Within DFT-PBEsol, NbGaO<sub>4</sub> [Pnc2] is found to have a calculated band gap of 3.1 eV.

A neutral Hg vacancy (site 3 of 3) in Hg3Zn5S7Se [P3m1] (48-atom cell) was studied in DFT-PBEsol (remark: doubtful: the moment doesn't fit the electron count, so bands are partly filled on this k-mesh), where its calculated widest gap near the Fermi level equals 0.415 eV and its calculated gap between filled and empty levels equals 0.000 eV.

Within DFT-PBEsol, the (001) surface of Mg2NF [I41/amd] (7.5 Å film) is found to have an ionization energy of 4.1 eV.

Ga substituting for Al in Fe5Al3 [Im-3m] (1 in 12) was studied in rMS-RPBEl (remark: doubtful: the cells may be in different spin or electronic states, so their differences needn't come from the stated change), where its density of states within about 0.4 eV of the Fermi level equals 0.773 states/eV per atom, its spin polarisation near the Fermi level equals -19.26 %, its net spin moment of the cell equals 15.03 μB and its largest spin moment on one atom equals 2.265 μB.

Within DFT-HSE06, ZrScP<sub>2</sub>(11-20) surface [R-3m] (d<sub>slab</sub> = 5.5 Å) is found to have a work function of 4.0 eV.

Ba2BiI [R-3m] was studied in HISS, where its calculated smallest direct gap equals 1.670 eV and its hole mass (harmonic mean over directions) equals 0.584 m_e.

Within DFT-r2SCAN, AlCoTi(0 0 1) surface [Cmcm] (d<sub>slab</sub> = 10.0 Å) is found to have a surface energy of 2.2 J/m2.

Ta2Si [Pnma] was studied in DFT-PBEsol, where its volume equals 16 Å³/atom.

A thin (100)-oriented layer of Tl<sub>3</sub>Na<sub>2</sub>Br<sub>5</sub> (approximately 13 Å thick, indexed in the unit cell of the ordered structure) was studied in DFT (LDA), where its electron affinity equals 3.4 eV.

The (010) surface of Ca2HfPbO6 [P21/c] (11.6 Å film) was studied in DFT-HSE06, where its ionization energy equals 7.2 eV.

A bismuth dopant on a niobium site in NbInO<sub>4</sub> [P2/c] (1 in every 4 substituted) was studied in r2SCAN+D3(BJ)-ATM, where its substitution energy equals 7.2 eV.

Within DFT-HSE06, a phosphorus dopant on an oxygen site (next to 2 Ir and 1 Mg) in IrMgO<sub>4</sub> [Pnc2] (1 in every 16 substituted) (remark: doubtful: the cells may be in different spin or electronic states, so their differences needn't come from the stated change) is found to have a density of states within about 0.4 eV of the Fermi level of 0.275 states/eV per atom.

CsPbSe3 [P-1] was studied in DFT-r2SCAN, where its energy of formation equals -0.7 eV/atom.

Within DFT-HSE06, InBiSe<sub>3</sub>(0 0 1) surface [Pnma] (d<sub>slab</sub> = 13.5 Å) is found to have a calculated band gap of 2.0 eV. Measurements on InBiSe3 (alloy, R-3m) find a band gap of 0.85 eV (film, optical).

Within OFR2, RuSr<sub>3</sub>Sb<sub>2</sub>O<sub>6</sub> [P-3m1] is found to have a calculated band gap of 0.0 eV.

MoYN<sub>3</sub>(0 1 0) surface [Ama2] (d<sub>slab</sub> = 14.4 Å) was studied in HSEsol, where its ionization energy equals 5.4 eV.